First-principles data

DFT-HSE06 run on CsKHgF6 (cesium potassium mercury fluoride) (P3m1) finished: lowest optical phonon at the zone centre (negative if imaginary) = -628.2 cm⁻¹
SCAN run on pyrite FeS2 (Pa-3), at 5 GPa finished: theoretical band gap = 1.12 eV
DFT-HSE06 run on Sr2ZnCuO4 (strontium zinc copper oxide) (Amm2) (remark: doubtful) finished: theoretical band gap = 1.81 eV
r2SCAN+rVV10 run on Ti3SSe5 (P3m1) finished: volume = 21.6 Å³/atom
DFT-r2SCAN run on BaCaAuAs (barium calcium gold arsenide) (F-43m) finished: density = 6.678 g/cm³, mean distance to the nearest neighbour = 3.311 Å, lattice constant a = 7.645 Å, mean distance from the As site to its 8 nearest neighbours = 3.311 Å
SevenNet-l3i5 (machine-learned potential) run on Sr-Y-Al compound SrY2Al9 (R-3m) finished: volume = 20.6 Å³/atom
DFT (LDA) run on La-Pt-Zn compound LaPtZn (P-6m2) finished: volume = 21.1 Å³/atom
optB88-vdW run on NbS2 (niobium sulfide) (R-3m) (remark: without LO-TO splitting) finished: highest zone-center phonon frequency = 382 cm-1; vs lab value: NbS2 (3-layer polytype, R3m): highest zone-centre phonon 450 cm⁻¹ (Raman spectroscopy)
DFT-PBEsol run on SnZrI6 (tin zirconium iodide) (R-3) finished: lowest optical phonon at the zone centre (negative if imaginary) = 29.59 cm⁻¹
SCAN run on Sc-Pt-Pd-In compound ScPtPdIn (F-43m) finished: density of states within about 0.2 eV of the Fermi level = 0.432 states/eV per atom, mean Fermi velocity = 7.221 10⁵ m/s
DFT-HSE06 run on ScGa2AlN4 (P-42m), -0.8% biaxial strain in the (100) plane finished: theoretical band gap = 3.85 eV
PET-OMat-S (machine-learned potential) run on Au2Cs2Se3S (Amm2) (remark: without LO-TO splitting) finished: highest zone-center phonon frequency = 293 cm-1